Calculated properties

* Sr2CaSnO in P4/mmm: DFT (LDA) computed band gap 0.00 eV
* Sr2Ca2SiGe in Imma, (001) in-plane biaxial strain of +3%: DFT (PBEsol) computed band gap 0.49 eV
* Cs2PdS2 in Cmc21: GW (G0W0 from PBE) computed band gap 2.20 eV
* PbMoSe4 in P-1: AM05 computed band gap 0.00 eV
* C10H10O2S2 in C2/c, (010) in-plane biaxial strain of +1.5%: r2SCAN+rVV10 computed band gap 3.71 eV
* CuIn3Bi3 in Fmm2: vdW-DF2 computed band gap 0.00 eV
* CsCdInP2 in C2/m: r2SCAN+D3(BJ) computed band gap 0.91 eV
* wolframite-type GaTaO4 in P2/c, (001) in-plane biaxial strain of +2%: r2SCANh computed band gap 4.94 eV; vs measured: unstrained GaTaO4 (P2/c): band gap 4.61 eV (powder, diffuse reflectance)